Computed values

[DFT-HSE06] chalcopyrite ZnGeAs2 in I-42d, on the r2SCAN structure: computed E_gap = 1.02 eV [experimental value: band gap = 1.15 eV (chalcopyrite, 300 K)]
[DFT-PBEsol] alpha-tin selenide in Pnma (remark: of the electrons alone, at long wavelengths): optical refractive index = 4.95, double refraction = 0.726 [experimental value: refractive index = 3.8 (at 589 nm)]
[r2SCAN+rVV10] monoclinic CeNaP₂Se₆ in P2₁/c: computed E_gap = 0.98 eV
[BEEF-vdW] kosmochlor (CrNaSi₂O₆): G (polycrystalline average) = 71.0 GPa, Young's modulus (isotropic average) = 177 GPa, isotropic Poisson ratio ν = 0.245, elastic constant C11 = 204 GPa, elastic constant C12 = 80.6 GPa, elastic constant C13 = 51.3 GPa
[HSE06+D3] wurtzite indium nitride: bulk modulus B0 = 153 GPa [experimental value: bulk modulus = 125.5 GPa (powder, x-ray diffraction in a diamond-anvil cell)]
[DFT-HSE06] L10 iron platinum (remark: in its own antiferromagnetic order): magnetic moment per atom = 0.00 μ_B/atom [experimental value: net moment = 1.7 μB/atom]
[vdW-DF-cx] perovskite KCuF3 in I4/mcm: spin moment of copper = 0.00 μ_B [experimental value: ordered moment = 0.48 μB (polytype a, for Cu)]
[DD-RSH-CAM with spin-orbit coupling] RbAuCl4 in C2/c, on the r2SCAN+rVV10 structure: computed min. direct gap = 4.85 eV
[r2SCAN+rVV10] Cs in Im-3m: atomic volume = 117.1 Å³/atom [experimental value: volume = 111.66 Å³/atom (78 K, diffraction)]
[HSEsol] tetragonal Au₂Sc in I4/mmm: ΔHf = -0.88 eV per atom [experimental value: formation enthalpy = -250.2 kJ/mol (high-temperature direct synthesis calorimetry)]
[rev-vdW-DF2] NaCl-type lanthanum monotelluride: ΔHf = -1.61 eV per atom [experimental value: formation enthalpy = -279.2 kJ/mol (298 K, Knudsen effusion mass spectrometry)]
[revPBE] TmPO4 in I41/amd: ω_max(Γ) with LO-TO splitting = 1129 cm⁻¹